Formula & Symmetry & Case & Method & Computed minimum direct band gap [eV] & observed \\
\hline
P$_{2}$Te$_{3}$ & No. 62 & - & mBJ & 0.522 & - \\
MgS2 & R-3m & +3% shear strain between [0001] and [1-100] & GW (G₀W₀@PBE) & 2.471 & - \\
Sn$_{3}$GeO$_{4}$ & No. 8 & - & PBE0@PBE & 3.130 & - \\
cubic perovskite CsCaF$_{3}$ & No. 221 & - & HSE03 & 8.944 & - \\
In$_{3}$PAsSb & No. 8 & -1.5% uniaxial strain along [100] & DFT-r2SCAN & 0.175 & - \\
ordered GaTe0.25Se0.25S0.5 & - & two-dimensional (2D) nanosheet & DFT-r2SCAN & 1.908 & - \\
CdHg$_{2}$ZnS$_{4}$ & No. 8 & - & PBEsol0 & 1.869 & - \\
cubic ZnSe & - & -4.5% biaxial strain in the (001) plane, other dimensions held & PBE+D3(BJ)+SOC & 1.320 & unstrained ZnSe (cubic, F-43m): band gap 2.6 eV \\
GaTiTaO$_{6}$ & No. 102 & at 7.5 GPa & r2SCAN0 & 4.592 & - \\
MnPS$_{3}$ & No. 12 & +1.8% shear strain between [010] and [100] & rev-vdW-DF2 & 1.052 & unstrained MnPS3 (C2/m): band gap 3.0 eV \\
Si$_{3}$N$_{4}$ & No. 159 & on the lattice of Ge3N4 & DFT-PBE & 2.936 & unstrained Si3N4 (P31c): optical gap 5.6 eV (powder, diffuse reflectance edge) \\
Cd$_{2}$BiTaO$_{6}$ & No. 148 & - & HSE06@PBE & 3.116 & - \\